Simulation summary

| formula | symmetry | system | method | remark | result | experiment |
|---|---|---|---|---|---|---|
| WTa2 | No. 2 | - | MACE-MPA-0 (machine-learned potential) | - | volume per atom 17.4 Å³/atom | - |
| β-GaSe | No. 194 | - | rVV10 | - | softest optical mode frequency at q = 0 (negative if unstable) 20.89 cm-1; lattice thermal conductivity at 300 K, averaged over x, y and z 11.54 W/(m·K); lattice contribution to the thermal conductivity normal to the c axis at 300 K 16.45 W/(m·K); average lattice thermal conductivity of the isotopically pure crystal at 300 K 11.98 W/(m·K) | GaSe (P-6m2): thermal conductivity = 16.2 W/(m K) (single crystal, in the basal plane, 300 K, read from curves of Guseinov & Rasulov 1966); GaSe (phase not stated): thermal conductivity = 9 W/(m K) (in the basal plane) |
| FeNi3 | No. 123 | - | MACE-MPA-0 (machine-learned potential) | not the ground state | formation energy per atom -0.09 eV atom⁻¹ | - |
| MgCdHgS3 | No. 8 | - | r2SCAN | - | volume per atom 24.6 Å³/atom | - |
| LiVN2 | No. 122 | - | LDA | - | average electron effective mass 0.61 mₑ | - |
| Ta3Al5 | Pmmm | - | MACE-MPA-0 (machine-learned potential) | - | softest optical mode frequency at q = 0 (negative if unstable) 89.38 cm-1 | - |
| Na2Ba2BiSb | No. 115 | - | PBEsol | doubtful | static dielectric constant ε_0 11.1 | - |
| BiTeO | No. 139 | in the BiSeO lattice | LDA | - | electronic density of states near the Fermi level (within about 0.2 eV) 0.121 states/eV per atom | - |
| Li2CdI4 | No. 111 | - | TASK | - | orientationally averaged effective hole mass (harmonic average) 1.145 mₑ | - |
| Y2NiZnC | No. 123 | - | HSE06 | without LO-TO splitting | highest optical phonon frequency at Γ 706 cm-1 | - |
| Pb2Zn2S3Te | No. 6 | - | PBEsol | - | volume per atom 25.6 Å³/atom | - |
| TaNbSi2C4 | No. 156 | -3% equibiaxial strain in (10-10) | PBEsol | - | strain energy per atom 30.49 meV per atom; mean in-plane stress (negative in compression) -13.86 GPa | - |
| NaAg4Br5 | No. 139 | +1.6% biaxial (001) strain at constant perpendicular cell length | HSE06 | - | average nearest-neighbor distance 2.904 angstrom; shortest Ag–neighbor distance in the first coordination shell 2.882 angstrom; longest Ag–neighbour distance in the first coordination sphere 2.977 angstrom | - |
| Mg2Be4SeS5 | No. 1 | - | PBEsol | - | volume per atom 17.1 Å³/atom | - |
| Eu2Cu2SiGe | No. 187 | - | PBEsol | - | volume per atom 20.1 Å³/atom | - |
| Mg2ZnCdTe4 | No. 6 | - | PBEsol | - | polycrystalline P-wave velocity 3.510 km/s; transverse elastic wave velocity in the polycrystal 1.709 km/s; θ_D from the mean sound velocity 179.8 K | - |